Simulation summary

monoclinic MnRuO4 [P2_1/c]
functional: r2SCAN+U
ρ_calc: 6.12 g/cm3

cubic DyRh4In [F-43m]
functional: a learned potential, on a structure that the potential relaxed and DFT didn't
equilibrium volume V0 from ML force field relaxation only (no DFT relaxation): 16.73 Å³ per atom
MLFF formation energy E_form of the MLFF-optimised structure without DFT re-optimisation: -0.505 eV/atom
MLP-predicted formation energy with respect to competing phases for a structure relaxed by the MLP only, without DFT: 54 meV/atom

monoclinic SrHf3O7 [Cm]
functional: DFT (r2SCAN)
ρ_calc: 8.67 g/cm3
energy relative to competing phases: 114 meV/atom
E_coh: 7.33 eV/atom

orthorhombic ScCoC2H [Amm2]
functional: DFT-PBE
net magnetization: 0.00 μB/atom

Rb2NaVO4 [P21/m]
functional: an optimally tuned hybrid (PBE-based)
tuned fraction of short-range exact exchange: 22.6 %
position variance ⟨r²⟩ − ⟨r⟩² of the tuning Wannier function: 1.25 Å²

SrCuGe [P63/mmc]
functional: DFT (r2SCAN)
bulk modulus K: 59 GPa

orthorhombic MnFeO2(OH)2 [Fdd2], element: Fe
functional: PBEsol+U+V
average linear-response Hubbard U: 6.04 eV
average metal–ligand intersite Hubbard V from linear response: 0.94 eV
d-state share of the valence band edge calculated with PBEsol+U+V: 20 %

monoclinic BaCuBSe3 [P2_1/c]
functional: DFT (r2SCAN)
mean atomic volume: 25.7 Å³ per atom

monoclinic Rb3Fe2Br2Cl7 [C2/m]
functional: r2SCAN+U+rVV10
ρ_calc: 3.44 g/cm3

orthorhombic ferrous titanate [Pnc2]
functional: r2SCAN+U
mean atomic volume: 10.3 Å³ per atom
observed: FeTiO3 (R-3): volume = 10.53 Å³/atom (diffraction)

monoclinic Cd(OH)2·3H2O [C2]
functional: r2SCAN+rVV10
calculated electronic band gap: 3.14 eV

ScNbGa [I4/mmm]
functional: DFT-PBE
net magnetization: 0.00 μB/atom